Computed values

Calculations on FrKMnF<sub>5</sub> (Pmmm, #47) ([001], [100] shear strain component = +3.6%) with M05-2X yield a net spin moment of 0.00 μB/atom.

With MACE-MPA-0 (machine-learned potential), we obtain for TiCoSi (P-62m, #189) (-3% (10-10) biaxial strain) an E<sub>strain</sub> of 23.00 meV/atom and an average in-plane stress (tensile positive) of -10.02 GPa.

With PBEsol, we obtain for AuCd<sub>5</sub>Ga<sub>4</sub> (R-3m, #166) (at the lattice parameters of AuZn<sub>5</sub>Ga<sub>4</sub>) an average DOS within approximately ±0.2 eV of the Fermi level of 0.289 states/eV per atom.

Calculations on S (P2<sub>1</sub>/c, #14) (external pressure of 4 GPa) with r²SCAN+D3(BJ) yield a volume of 20.3 A^3/atom. In experiments on S (P21/c) at ambient pressure, the volume is 24.41 Å³/atom (diffraction).

Calculations on AsSb2Se4 (R-3m) (on the lattice of AsSb2Te4) with optB86b-vdW (remark: doubtful: a control may not isolate what it is meant to, or may not be quite as described) yield an average DOS within approximately ±0.2 eV of the Fermi level of 0.345 states/eV per atom.

Calculations on Sc<sub>4</sub>Ag<sub>2</sub>LiAl (R-3m, #166) with HSE06 yield a volume of 20.2 A^3/atom.

Calculations on CaC<sub>2</sub> (I4/mmm, #139) (-3.6% (110) biaxial strain, out-of-plane dimension fixed) with PBEsol yield a static dielectric constant ε<sub>0</sub> of 10.1.

With HSE06+BSE, we obtain for SnSi<sub>5</sub>N<sub>8</sub> (F-43m, #216) a refractive index at 589 nm including excitonic effects of 2.355.